DFT results

Compound, Space group, System, Theory, Remark, Result, lab value
CaSbAsO6, No. 149, "neutral interstitial Ca, 27-atom cell, chemical potentials of the pure elements", PBEsol, -, E_f -0.70 eV, -
Nb3B2, No. 127, "P incorporated on the B sublattice, site fraction 1/12", revTPSS, doubtful: it includes the strain energy of another functional's geometry, substitution energy E_sub -0.54 eV, -
In3Ga3Al2N8, No. 8, -, PBE0, -, calculated maximum gap around the Fermi energy 2.598 eV; calculated HOMO-LUMO energy gap ΔEHL 2.598 eV, -
Hf5ZrN6, No. 164, "neutral missing Hf atom (site 1 of 3), 36-site supercell", PBE, -, average nearest-neighbor outward relaxation at the defect site 0.083 angstrom; maximum host-atom displacement 0.089 angstrom, -
BiSbSeTe2, R3m, -, RPBE+D3, -, enthalpy of formation -0.22 eV atom⁻¹, -
BiSb, No. 160, "(11-20) slab, 11.1 Å thick layer", PBEsol, doubtful: the gap is so narrow that the bands may be crossed or inverted, calculated energy gap 0.06 eV, -
Ru2GeSi, No. 4, -, r2SCAN, -, calculated direct band gap 0.368 eV, "RuSi0.5Ge0.5 (alloy, P213): band gap = 0.2 eV (electrical transport)"
KInTe2, No. 140, "(1 0 1) slab, 5.5 Å thick layer", PBEsol, -, average distance from each atom to its closest neighbor 2.977 angstrom; extent of the slab's atomic coordinates along the surface normal 4.075 angstrom; shortest interatomic contact 2.791 angstrom, -